Computed values

We ran DFT-HSE06 on Cs2PbF2Cl2 (space group I4/mmm, No. 139) and found that its minimum optical phonon frequency ω_min at the Γ point (imaginary modes negative) is -54.40 cm^-1. We ran DFT-PBEsol on SrPdZnGa (space group R3m) and found that its incompressibility is 59 GPa. We ran DFT (LDA) on GaIn4As3P2 (space group R3m, No. 160) (at 1 GPa) and found that its calculated bandgap energy is 0.00 eV. When Hf2Ir2BiSb (space group P-4m2, No. 115) is calculated with DFT-HSE06, the a-axis length is 4.483 Å, the lattice parameter c is 6.342 Å, the crystal density is 13.97 g/cm3 and the average nearest-neighbor distance ⟨dNN⟩ is 2.738 Å. When HfS3 (hafnium trisulphide) (space group P2_1/m, No. 11) (+3.6% shear, axes [100] and [010]) is calculated with HSE06+D3, the calculated bandgap energy is 1.79 eV. Experiment gives unstrained HfS3 (P21/m) a band gap of 1.95 eV. When SrAgBi (space group P6_3mc, No. 186) (constrained to the CaAgBi lattice) is calculated with WC (remark: without LO-TO splitting), the ω_max(Γ) is 164 cm^-1. We ran rVV10 on SiSbSe3 (space group R-3, No. 148) and found that its calculated bandgap energy is 0.24 eV. When SrMgAl3 (space group I-4m2, No. 119) is calculated with rSCAN (remark: doubtful: it includes the strain energy of another functional's geometry), the formation energy from the elements is -0.25 eV/atom. We ran DFT (LDA) on KLi2As (space group R3m, No. 160) and found that its formation energy from the elements is -0.64 eV/atom. We ran LAK on VRu (space group P4/nmm, No. 129) and found that its calculated bandgap energy is 0.00 eV. When VRu (CsCl type, Pm-3m) is measured, the band gap is 0 eV (a metal, no gap). When WCu4Al (space group Cmmm, No. 65) is calculated with DFT-HSE06 (remark: doubtful: it includes the strain energy of another functional's geometry), the formation energy from the elements is 0.17 eV/atom. We ran DFT-PBEsol on CdHgZn4Te6 (space group P3m1, No. 156) (remark: without LO-TO splitting) and found that its ω_max(Γ) is 194 cm^-1.